Simulation summary

compound; symmetry; case; functional; remark; result; experiment
Zr3Nb4N7; Cm; neutral Nb vacancy (site 1 of 4), 42-atom cell; HSE06 hybrid DFT; -; electronic density of states near the Fermi level (within about 0.4 eV) 0.248 states/eV per atom; -
RhGa3; P42/mnm; (100) surface, 6.5 Å film; DFT (PBEsol); -; WF 4.39 eV; -
InHBr; C2/m; (001) surface, 8.9 Å film; HSE03; doubtful: it includes the strain energy of another functional's geometry; specific surface energy 0.05 J/m^2; -
Pt5Se8Te2; P-3m1, no. 164; neutral selenium-on-platinum antisite defect (site 2 of 3), 45-atom cell; HSE06+D3(BJ); -; electronic density of states near the Fermi level (within about 0.4 eV) 0.195 states/eV per atom; -
Li5PbNb2O8; P2; middle pair; HSE06 hybrid DFT; doubtful: it includes the strain energy of another functional's geometry; E(pair) − E(isolated defects) -0.525 eV; -
Mg7YZn5; C2, no. 5; substitutional cadmium impurity at the zinc site (12-fold site), 1 in 10; HSE06 hybrid DFT; -; substitution energy E_sub 0.00 eV; -
tin selenide; P21/m, no. 11; -; rev-vdW-DF2; -; atomic volume 26.7 Å³ per atom; SnSe (Fm-3m): volume = 27.27 Å³/atom (diffraction)
SrPtGa; P-6m2, no. 187; -; PET-OMAD-S (machine-learned potential); -; ΔH_f -0.79 eV per atom; -
(100) RhCo5Ni2 surface; Pmmn, no. 59; 8.1 Å film; r2SCAN meta-GGA; -; net magnetization 1.48 μB per atom; -
Y6CSe3S2; C2/m; (010) surface, 5.8 Å film; PET-OMat-S (machine-learned potential); -; specific surface energy 0.77 J/m^2; -
Ba3GeO; Pnma; (001) surface, 3.7 Å film; HSE06 hybrid DFT; -; electron affinity 1.99 eV; -
BiSbSe3; Pmn21, no. 31; two-dimensional structure, 2 layers; HSEsol; -; electron band mass 0.18 m_e; -
YSI; Pmmn, no. 59; two-dimensional structure, 2 layers; rVV10; -; calculated E_gap 2.55 eV; -
CaAl2Se4; Cccm, no. 66; substitutional zinc impurity at the aluminum site, 1 in 12; r2SCAN meta-GGA; -; "cell parameter a 6.262 Å; b 10.65 Å; c 10.64 Å; mean dopant-site bond length (CN = 4) 2.453 Å; change in average atomic volume -0.384 %"; -
CaSc4Pd5; -; (110) film, about 9 Å thick (on the ordered crystal's own axes), with Sr for the outermost Ca; DFT (PBEsol); -; electronic density of states near the Fermi level (within about 0.2 eV) 0.624 states/eV per atom; -
Ba3CaO4; Pm-3m, no. 221; -; DFT (PBEsol); -; compression modulus 83 GPa; -
(11-20) TiTa2Mo6 surface; P-31m, no. 162; 7.7 Å film; r²SCAN+SOC; -; WF 4.01 eV; -
Zr2O; P-3m1; -; SevenNet-l3i5 (machine-learned potential); doubtful: it relaxed to a cell whose proportions differ from the given one's by over 8%; ΔH_f -1.72 eV per atom; -
Ta5NbC6; P-3m1, no. 164; neutral boron interstitial defect, 48-atom cell, from the pure elements; r²SCAN+SOC; doubtful: it includes the strain energy of another functional's geometry; E_form 3.56 eV; -
Sr3Ca3As4P2; P-62m, no. 189; substitutional silicon impurity at the phosphorus site, 1 in 6; DFT-LDA; doubtful; "total spin moment per cell 0.006 μB; highest spin magnetic moment among all atomic sites 0.001 μB"; -
L21 NbRu2Al; -; substitutional bismuth impurity at the niobium site, 1 in 8; mBEEF; -; electronic density of states near the Fermi level (within about 0.4 eV) 0.055 states/eV per atom; -
(100) Pt4Pd3 surface; Immm, no. 71; 4.1 Å film; r2SCAN meta-GGA; -; WF 4.99 eV; -
Ta3In; Pm-3n; Cd substituting for In, 1 in 8; r²SCAN+SOC; -; substitution energy E_sub 0.82 eV; -
(100) Zr2PdGe2 surface; P4/mbm, no. 127; 13.2 Å film; HSE06 hybrid DFT; -; calculated E_gap 0.00 eV; -